Simulation summary

| compound | space group | case | theory | remark | result | expt. |
|---|---|---|---|---|---|---|
| Pt$_{3}$Pd$_{5}$Si$_{4}$ | P3m1 | - | r2SCAN meta-GGA | doubtful: it includes the strain energy of another functional's geometry | formation energy from the elements -0.6 eV atom⁻¹ | - |
| Ca$_{2}$Zn$_{2}$S$_{3}$Se | P3m1 | - | GGA-PBE | without LO-TO splitting | highest phonon wavenumber at q = 0 (without LO–TO splitting) 333 cm⁻¹ | - |
| Ga$_{2}$NP | P$\bar{6}$m2 | - | PBE+D3(BJ) | doubtful | density of states within about 0.2 eV of the Fermi energy 0.067 states/eV per atom | - |
| Li$_{2}$VNbS$_{6}$ | R$\bar{3}$ | - | SevenNet-l3i5 (machine-learned potential) | - | B$_{0}$ 57 GPa | - |
| MgCdZn$_{2}$S$_{4}$ | P3m1 | +0.75% biaxial strain in the (0001) plane | mBJ | - | effective mass of electrons 0.29 m₀ | - |
| TiMoRu$_{2}$ | P4/mmm | - | GGA-PBEsol | - | lowest zone-center optical phonon frequency (negative if imaginary) 133.7 cm⁻¹ | - |
| PdNiSi$_{2}$ | P2$_{1}$ | -2.25% uniaxial strain along [001] | GGA-PBEsol | - | calculated VBM–CBM gap 0.0 eV | - |
| Ge2Bi2SeTe4 | Cm | +1% biaxial strain in the (001) plane | WC | doubtful: the gap is so narrow that the bands may be inverted | effective mass of electrons 0.09 m₀ | - |
| MgLu$_{2}$Ga | Fm$\bar{3}$m | on the lattice of MgLu2Al | GGA-PBEsol | - | average nearest-neighbor distance 3.075 angstrom; average Ga-site bond length (8 nearest neighbors) 3.075 angstrom | - |
| NaLaHf$_{2}$O$_{6}$ | I$\bar{4}$2m | +2% biaxial strain in the (110) plane | MS2 | - | calculated VBM–CBM gap 4.1 eV | - |
| calcite-type GaBO$_{3}$ | - | +2% biaxial strain in the (0001) plane | MACE-MPA-0 (machine-learned potential) | - | strain energy per atom 10.21 meV/atom; mean in-plane normal stress in the tension-positive convention 8.821 GPa | - |
| CsNaF$_{2}$ | R$\bar{3}$m | +1.5% biaxial strain in the (0001) plane | GGA-PBEsol | doubtful | hole effective mass m$_{h}$* harmonically averaged over directions 2.858 m₀ | - |
| C54-TiSi$_{2}$ | - | -0.5% uniaxial strain along [001] | MACE-MPA-0 (machine-learned potential) | - | strain energy per atom 0.364 meV/atom; σ$_{uniaxial}$ (tensile > 0) -1.689 GPa | - |
| TiWO$_{5}$ | Amm2 | -1.2% biaxial strain in the (010) plane | vdW-DF | - | density of states within about 0.2 eV of the Fermi energy 0.081 states/eV per atom | - |
| AlPb$_{2}$TaO$_{6}$ | Amm2 | - | r2SCAN+rVV10 | - | hole effective mass m$_{h}$* harmonically averaged over directions 0.494 m₀ | - |
| C15 MgZn$_{2}$ | - | - | SevenNet-0 (machine-learned potential) | - | Voigt–Reuss–Hill shear modulus 10.58 GPa; Young's modulus (Voigt–Reuss–Hill average) 29.84 GPa; C$_{11}$ 65.97 GPa; C$_{12}$ 50.28 GPa; C$_{44}$ 12.92 GPa; VRH Poisson's ratio 0.410 | MgZn2 (P63/mmc): shear modulus = 32.6 GPa (single crystal, Hill average of measured single-crystal elastic constants), Poisson's ratio = 0.27 (single crystal, from measured single-crystal elastic constants); MgZn2 (hexagonal Laves, P63/mmc): Young's modulus = 68.65 GPa (polycrystal) |